First-principles data

crystal	symmetry	system	theory	average volume per atom [Å^3/atom]	experimental value
SnSi7C2	Imm2	-	DFT (PBEsol)	15.2	-
MgLa₂SiO₆	#148	-1.2% biaxial strain in the (0001) plane	DFT (r2SCAN)	10.8	-
Co4Ga3Pb	R-3m	-	hybrid DFT (HSE06)	13.1	-
ordered Sn₂.₅Si₀.₅C₂	#8	at 8 GPa	DFT (PBEsol)	15.7	-
PrPd₂In	#225	-	SevenNet-l3i5 (machine-learned potential)	21.3	-
NbSeS	Pm	-	r2SCAN+D3(BJ)	20.5	-
YRh3Si2	P6/mmm	-	DFT (LDA)	15.4	-
Cr₅Fe₃	#65	-	MACE-MPA-0 (machine-learned potential)	11.6	-
Re₂GaC	#187	-	PET-OMAD-S (machine-learned potential)	12.2	-
TiCo	#221	-2% biaxial strain in the (110) plane	MACE-MPA-0 (machine-learned potential)	13.0	-
V5W2	R-3m	-	hybrid DFT (HSE06)	13.8	-
YLiO₂	#194	-	DFT (PBEsol)	14.8	YLiO2 (P21/c): volume 12.87 Å³/atom (diffraction)
CoPt2Al2	Imm2	-	PET-OMat-S (machine-learned potential)	14.1	-
Cd₂Hg₄S₃Se₃	#8	-0.8% biaxial strain in the (100) plane	N12	27.1	-
PbGeAs₂	#122	at 2 GPa	DFT (PBEsol)	24.1	-
LaTiNO₂	#24	+2% biaxial strain in the (001) plane	DFT (r2SCAN)	12.6	-
LiGaMn₂O₆	#146	no spin	DFT (r2SCAN)	8.9	-
hexagonal-diamond Ge	P63/mmc	+4.5% biaxial strain in the (11-20) plane	PET-OMAD-S (machine-learned potential)	24.4	unstrained Ge (Fd-3m): volume 22.63 Å³/atom (298 K, diffraction)
Cd₆S₂SeTe₃	#156	-	DFT (PBEsol)	29.9	-
Cu₂NbVO₆	#146	-1.5% uniaxial strain along [0001]	SevenNet-l3i5+D3(BJ) (machine-learned potential)	10.6	-
C₁₂H₈AgN₅O₃	#5	at 4.5 GPa	rVV10	9.1	C12H8AgN5O3 (C2) at ambient pressure: volume 11.46 Å³/atom (293 K, diffraction)
Cd8Mg2SeSTe8	P1	-	DFT (r2SCAN)	33.1	-
MgLaAlO₄	#39	-	MACE-MPA-0 (machine-learned potential)	13.6	-
Pt₂In₃	#164	-1.5% uniaxial strain along [0001]	PET-OMAD-S (machine-learned potential)	19.7	-